According to optB88-vdW, Li3Sb (Fm-3m) has a wavenumber of the lowest-lying optical phonon at the Brillouin zone centre (negative if imaginary) of 163.2 1/cm.
According to LDA, the titanium niobium oxide TiNbO4 (I-4m2, no. 119) (remark: doubtful: it includes the strain energy of another functional's geometry) has a relative energy E_rel (reference: I41/a structure) of -48.62 meV atom⁻¹.
At the PET-MAD-S 1.6 (machine-learned potential) level, In2Al2PBi3 (Pmm2, no. 25) shows an average volume per atom of 31.7 Å³ per atom.
According to PBEsol, In2PAs (P-4m2, no. 115) (at 0.5 GPa) has a cell parameter a of 4.215 angstrom, a unit-cell edge length c of 5.947 angstrom, a ρ of 5.273 g/cm^3, a mean NN distance of 2.565 angstrom, a min. In–1NN distance of 2.551 angstrom and a longest center-to-vertex distance in the In coordination polyhedron of 2.608 angstrom.
At the GFN1-xTB (tight binding) level, Ni4GeSi3 (Pm, no. 6) (-0.8% biaxial strain parallel to (001)) (remark: doubtful: it relaxed to a cell whose proportions differ from the given one's by over 8%) shows an average volume per atom of 13.7 Å³ per atom.
At the rigid-ion Morse (force field) level, the barium titanium tin oxide Ba2TiSnO6 (P4/mmm, no. 123) (+0.8% biaxial strain parallel to (100)) shows an E(ε) − E(0) of 1.372 meV atom⁻¹ and an average in-plane stress (σ_xx + σ_yy)/2 (tensile > 0) of 2.015 GPa.
At the r2SCAN level, ScAlB2N4 (P1) (P1 order with 56% unlike pairs) (remark: doubtful: it includes the strain energy of another functional's geometry) shows an energy per atom referenced to the Pm atomic arrangement of -301.6 meV atom⁻¹.
At the PBE level, CuInSe2 (copper indium diselenide) (Fdd2, no. 43) shows an average volume per atom of 25.4 Å³ per atom. Experimentally, CuInSe2 (I-42d) has a volume of 24.26 Å³/atom (diffraction).
At the HSE06@PBE level, defect chalcopyrite zinc thiogallate (I-4, no. 82) shows a calculated band gap of 3.47 eV.
According to PET-OMat-S (machine-learned potential), the tungsten rhenium oxide W2ReO9 (Cmmm, no. 65) has a bulk modulus K of 222 GPa.
According to rigid-ion Morse (force field), Mg5ZnO6 (C2/m) (+1.2% biaxial strain in the (001) plane) has an average volume per atom of 9.6 Å³ per atom.
According to SevenNet-0 (machine-learned potential), intermetallic Ta4NiAl11 (C222, no. 21) (+1% biaxial strain parallel to (001)) has an E(ε) − E(0) of 2.135 meV atom⁻¹ and an average in-plane stress (σ_xx + σ_yy)/2 (tensile > 0) of 2.152 GPa.